First-principles data

When Li2SO4 (P21/c) is measured, the refractive index is 1.465 (at 589 nm, sodium D line) and the size of the birefringence is 0.01 (at 589 nm). Within DFT (r2SCAN), β-Li2SO4 in P21/c is found to have an electronic permittivity of 2.19, an ionic permittivity of 2.22, a refractive index of 1.48, a birefringence of 0.008, a reflectance below the gap of 0.038 and an electronic polarisability of 5.54 Å³ per formula unit.
CdZnSeS in P3m1, #156 was studied in r²SCAN+SOC (remark: The undoped crystal's own electrons and holes change the coefficient by 10 μV/K or more up to 10¹⁸ per cm³ at 900 K, and the second set's often at heavier doping and lower temperature too. Those values hang on the gap, and on giving electrons and holes the same relaxation time. r2SCAN usually makes a gap too narrow. HSE06 gives these bands a gap of 1.53 eV), where its undoped carriers of each sign (600 K) equals 7.5e+14 per cm³ and its undoped carriers of each sign (900 K) equals 4.5e+16 per cm³.
MnFeGe (manganese iron germanide) in P-3m1, #164 was studied in DFT (r2SCAN), where its thermal pressure at 300 K (a) equals 5.2 MPa/K, its thermal pressure at 300 K (b) equals 5.2 MPa/K and its thermal pressure at 300 K (c) equals 4.8 MPa/K.
Valence-band holes in Ag2HgGeTeSe3 in Cm, #8 was studied in r²SCAN+SOC (remark: The undoped crystal's own electrons and holes change the coefficient by 10 μV/K or more up to 10¹⁹ per cm³ at 300 K, up to 10²⁰ at 600 K and up to 10²⁰ at 900 K, and the second set's often at heavier doping and lower temperature too. Those values, of which some even have their sign reversed, hang on the gap, and on giving electrons and holes the same relaxation time. r2SCAN usually makes a gap too narrow. HSE06 gives these bands a gap of 0.35 eV), where its highest power factor over relaxation time (300 K) equals 11 ×10¹⁰ W/(m K² s), its highest power factor over relaxation time (600 K) equals 28 ×10¹⁰ W/(m K² s) and its highest power factor over relaxation time (900 K) equals 42 ×10¹⁰ W/(m K² s).
CdP2 in I4122 was studied in HSE06+SOC, where its undoped Seebeck coefficient (a, 900 K) equals 173 μV/K and its undoped Seebeck coefficient (c, 900 K) equals -422 μV/K.
BaPdTeO6 in P312, #149 (temp. 300 K) was studied in DFT (r2SCAN), where its cubic forces at classical thermal displacements percent of harmonic equals 14, its four phonon percent of heat carrying phonons scattering equals 6 and its tunnelling percent of conductivity equals 2.
Ho(CH3ON)2(HCO2)3 in C2, #5 was studied in DFT (r2SCAN) (remark: without LO-TO splitting), where its highest zone-center phonon frequency equals 3548 cm-1.
SrBi3CuS6 (strontium bismuth copper sulfide) in Pmc21, #26 was studied in DFT (r2SCAN), where its rms displacement at 298 K (Cu, a) equals 0.131 Å, its rms displacement at 298 K (Cu, b) equals 0.157 Å, its rms displacement at 298 K (Cu, c) equals 0.127 Å, its rms displacement at 298 K (S, a) equals 0.100 Å, its rms displacement at 298 K (S, b) equals 0.108 Å and its rms displacement at 298 K (S, c) equals 0.109 Å.
Ca7Mg2N6 (calcium magnesium nitride) in C2/m, #12 was studied in DFT (r2SCAN), where its isochoric specific heat at 298 K equals 0.755 J/(g K).
Ca3BCNCl2 in Pnma, #62 was studied in DFT (r2SCAN), where its formation energy equals -1.6 eV/atom.
AgCd2GaTe4 (silver cadmium gallium telluride) in I-42m, #121 was studied in r²SCAN+rVV10 (remark: without LO-TO splitting), where its highest zone-center phonon frequency equals 199 cm-1.
alpha-TiAu was studied in DFT (r2SCAN), where its electron phonon coupling lambda equals 0.24, its three lowest branches share of lambda equals 36 %, its superconducting temperature equals 0.00 K, its superconducting temperature anisotropic equals 0.00 K, its Sommerfeld coefficient with phonon enhancement equals 2.9 mJ/(K² mol of formula units) and its states of both spins at Fermi level equals 0.50 per eV per atom.
Within DFT (r2SCAN), Rb2Al2Sb2O7 in P-3m1, #164 is found to have a highest phonon frequency of 1028 cm-1, a highest longitudinal phonon frequency at gamma of 1028 cm-1, a mean phonon frequency of 351 cm-1, a Debye temperature of the mean phonon frequency of 673 K, a widest phonon gap of 161 cm-1 and a zero point energy of 65.2 meV/atom.
Pt2GaCrO8 (platinum gallium chromium oxide) in Cmmm, #65 (temp. 300 K) was studied in DFT (r2SCAN), where its frequency below which heat is carried (50%) equals 94 cm-1 and its frequency below which heat is carried (90%) equals 206 cm-1.
Ag2BeSnTe4 (silver beryllium tin telluride) in I-42m, #121 was studied in r²SCAN+rVV10 (remark: without LO-TO splitting), where its highest zone-center phonon frequency equals 453 cm-1.
Conduction-band electrons in double perovskite Ba2YTaO6 in Fm-3m, #225 was studied in HSE06+SOC, where its Seebeck coefficient at 300 K (doping 1e+18 per cm³) equals -539 μV/K, its Seebeck coefficient at 300 K (doping 1e+19 per cm³) equals -344 μV/K, its Seebeck coefficient at 300 K (doping 1e+20 per cm³) equals -171 μV/K and its Seebeck coefficient at 300 K (doping 1e+21 per cm³) equals -68 μV/K.